crystal  symmetry  theory  remark  result  expt.
Mg2Cr2O7  P-1  r²SCAN+U and HSE06  -  electronic permittivity 3.82; ionic permittivity 4.89; refractive index 1.95; birefringence 0.108; reflectance below the gap 0.104; electronic polarisability 15.1 Å³ per formula unit  -
Gd₃Si₂O₆Cl₅  C2/m  r²SCAN and HSE06  has imaginary modes  electronic permittivity 2.97; refractive index 1.72; birefringence 0.050; reflectance below the gap 0.070; electronic polarisability 30.3 Å³ per formula unit; highest polar longitudinal frequency 1139 cm-1  -
MgSiO3  Pbcn  HSE06  -  electronic permittivity 2.63; refractive index 1.62; birefringence 0.004; reflectance below the gap 0.056; electronic polarisability 4.52 Å³ per formula unit  size of the birefringence 0.01 (protoenstatite, at 589 nm); MgSiO3 (Pbca): electronic permittivity 2.69 (along b, 60 K, polarised infrared reflectance); MgSiO3 (clinoenstatite, P21/c): refractive index 1.66 (at 589 nm)
Sr2Bi2O2Se3  C2/m  r²SCAN  -  electronic permittivity 8.41; ionic permittivity 34.3; refractive index 2.90; birefringence 1.094; reflectance below the gap 0.237; electronic polarisability 37.9 Å³ per formula unit  -
InGaHfF₆  C2  HSE06  -  electronic permittivity 2.63; refractive index 1.62; birefringence 0.068; reflectance below the gap 0.056; electronic polarisability 15.0 Å³ per formula unit  -
strontium metaniobate  C2/m  HSE06  -  electronic permittivity 3.65; refractive index 1.91; birefringence 0.176; reflectance below the gap 0.098; electronic polarisability 14.8 Å³ per formula unit  -
Sr2BiInS5  Cmc21  r²SCAN and r²SCAN+rVV10  -  electronic permittivity 6.50; ionic permittivity 17.7; refractive index 2.55; birefringence 0.193; reflectance below the gap 0.191; electronic polarisability 34.7 Å³ per formula unit  -
BiMg₂AlO₆  R3  HSE06  -  electronic permittivity 3.96; refractive index 1.99; birefringence 0.007; reflectance below the gap 0.110; electronic polarisability 12.6 Å³ per formula unit  -
magnesium orthovanadate  Cmce  HSE06  -  electronic permittivity 3.43; refractive index 1.85; birefringence 0.014; reflectance below the gap 0.089; electronic polarisability 15.3 Å³ per formula unit  -
Ca2WO5  P21/c  r²SCAN  has imaginary modes  electronic permittivity 4.20; refractive index 2.05; birefringence 0.044; reflectance below the gap 0.118; electronic polarisability 12.6 Å³ per formula unit; highest polar longitudinal frequency 804 cm-1  -
MgInTiS₄  Imma  HSE06  -  electronic permittivity 6.00; refractive index 2.45; birefringence 0.107; reflectance below the gap 0.177; electronic polarisability 22.3 Å³ per formula unit  -
BaAl2Si3O4N4  Cmc21  HSE06  -  electronic permittivity 3.14; refractive index 1.77; birefringence 0.068; reflectance below the gap 0.078; electronic polarisability 18.3 Å³ per formula unit  -